Simulation summary

[DFT-r2SCAN] trigonal CoCuIn₃ (No. 156), biaxially strained by +2% in the (112̄0) plane: intrinsic resistivity at 300 K = 11.7 μΩ cm
[HSE12] TaMnCrS6 (Cm): largest on-site spin moment = 3.540 μ_B
[vdW-DF3-opt2] orthorhombic Ge₃Si (No. 51), biaxially strained by +3% in the (010) plane: mean atomic volume = 23.3 Å³/atom
[SG4] rhombohedral AuS₂Sc (No. 166) (remark: without LO-TO splitting): highest optical phonon frequency at Γ = 419 cm-1
[DFT-PBEsol] tetragonal MgNbRh₂ (No. 123): direction-averaged ρλ = 8.138 10⁻¹⁶ Ω m², resistivity–mean free path product in the basal plane = 9.094 10⁻¹⁶ Ω m², ρλ product along [001] = 6.725 10⁻¹⁶ Ω m², Poisson's ratio νH in the Hill approximation = 0.344, longitudinal wave velocity of the polycrystalline aggregate = 4.936 km s⁻¹, vt (polycrystal) = 2.406 km s⁻¹
[DFT-r2SCAN] tetragonal Al₃As₂P (No. 119), biaxially strained by -0.8% in the (110) plane: mean atomic volume = 21.9 Å³/atom
[DFT-r2SCAN] hexagonal NW (No. 186): mean atomic volume = 10.1 Å³/atom; vs lab value: NW (P-6m2): volume 10.23 Å³/atom (diffraction)
[HISS] monoclinic GePbSi₆ (No. 8): calculated minimum direct energy gap = 1.012 eV
[Stillinger-Weber (force field)] orthorhombic Hg₂SeTe₂Zn (No. 44), -2.4% strain applied along the [100] axis: mean atomic volume = 29.6 Å³/atom
[MEAM (force field)] L12 AlPt₃ (remark: without LO-TO splitting): highest optical phonon frequency at Γ = 358 cm-1
[DFT-HSE06] WCoGe (P63mc): bulk modulus B0 = 201 GPa
[DFT-r2SCAN] ZrTiN2 (P-6m2) (remark: doubtful: it includes the strain energy of another functional's geometry): enthalpy of formation = -1.79 eV atom⁻¹